DFT results

With MS-B86bl, we obtain for Br6In2Nb [C2/m] (remark: doubtful: it includes the strain energy of another functional's geometry) a ΔEf of -0.69 eV/atom.
With DFT-HSE06, we obtain for Pt2Si6Ti [P-3m1] (cell parameters taken from TiNi2Si6) a calculated energy band gap of 0.00 eV.
Calculations on S4Se2Sn2Ti [C2/m] with rev-vdW-DF2 yield an average volume per atom of 22.7 A^3/atom.
With GLLB-SC, we obtain for Cd8Mg2S6Se3Te [Pm] (4 GPa) a harmonic mean of the directional hole effective masses of 0.560 m_e.
With DFT (LDA), we obtain for Fe2Ge2Yb [I4/mmm] (NSP calculation) (remark: doubtful: it includes the strain energy of another functional's geometry) a relative energy vs. the run started from ferromagnetic order of -251.8 meV per Fe atom.
With DFT-HSE06, we obtain for Ti3C2 [P-3m1] a N(E) within ~0.2 eV of EF of 0.508 states/eV per atom, a Voigt–Reuss–Hill shear modulus of 53.98 GPa, a polycrystalline Young's modulus (Hill) of 146.5 GPa, a C11 of 385.0 GPa, a C12 of 127.5 GPa and a C13 of 69.90 GPa.
Calculations on CIn2Pb [P63/mmc] (cell parameters taken from In2SnC) with PET-OMAD-S (machine-learned potential) yield a Voigt–Reuss–Hill shear modulus of 33.50 GPa, a polycrystalline Young's modulus (Hill) of 88.28 GPa, a C11 of 146.5 GPa, a C12 of 57.29 GPa, a C13 of 47.68 GPa and a C33 of 130.4 GPa.
Calculations on CrMn2Pt [Fm-3m] with DFT-PBEsol (remark: doubtful) yield a net spin moment of 1.39 μ_B/atom.
Calculations on 3R-Se2Ta (2 GPa) with DFT (LDA) yield an average volume per atom of 20.0 A^3/atom. In the lab, Se2Ta (P63/mmc) at ambient pressure shows a volume of 21.75 Å³/atom (diffraction).
With rev-vdW-DF2, we obtain for ClCr2ITe2 [Pmm2] (cell parameters taken from Cr2Se2ClI) a mean distance to the closest neighbouring atom of 2.523 Å and an average distance from the Te site to its 4 nearest neighbors of 2.640 Å.
Calculations on HfPtS8Sn2 [P2/m] with DFT (LDA) (remark: doubtful) yield an electron effective mass m* of 0.91 m_e.
With DFT-PBEsol, we obtain for CoFe2Ni5 [Pmmm] a net spin moment of 1.27 μ_B/atom.
With DFT-r2SCAN, we obtain for Ba2CdH6 [I4/mmm] an electron effective mass m* of 0.47 m_e.
Calculations on BaLu2O6Sr2 [I4/mmm] with SCAN+rVV10 (remark: doubtful: it includes the strain energy of another functional's geometry) yield a ΔEf of -3.35 eV/atom.
With DFT-r2SCAN, we obtain for Ga7P6Sb [R3m] a ΔEf of -0.43 eV/atom.
Calculations on Ni4Mn3Fe [I4/mmm] with AM05 yield a net spin moment of 1.97 μ_B/atom.
With HISS, we obtain for Mg4Te2I3Br [Cm] a calculated energy band gap of 2.58 eV.
Calculations on AgBr6RbSi [P312] with SevenNet-0+D3(BJ) (machine-learned potential) yield a C11 of 25.01 GPa, a C12 of 19.72 GPa, a C13 of 11.97 GPa, a C33 of 12.69 GPa and a C44 of 6.02 GPa.
Calculations on ErIr4Mg [F-43m] with MACE-MPA-0 (machine-learned potential) yield an average volume per atom of 17.1 A^3/atom.
With DFT-PBEsol, we obtain for CaMgNiGa2 [P4/mmm] (at 3 GPa) a N(E) within ~0.2 eV of EF of 0.490 states/eV per atom.
With MACE-MPA-0 (machine-learned potential), we obtain for MgS5Sn4 [I4/m] an average volume per atom of 24.3 A^3/atom.
Calculations on Br2HK [R-3m] with AM05 yield a minimum optical phonon frequency ω_min at the Γ point (imaginary modes negative) of 47.67 cm-1.
With rev-vdW-DF2, we obtain for LaCuAl [P-6m2] a N(E) within ~0.2 eV of EF of 1.052 states/eV per atom and an average Fermi velocity of 2.858 10⁵ m/s.
Calculations on BaCaPb [Pnma] with DFT-HSE06 yield a calculated energy band gap of 0.62 eV.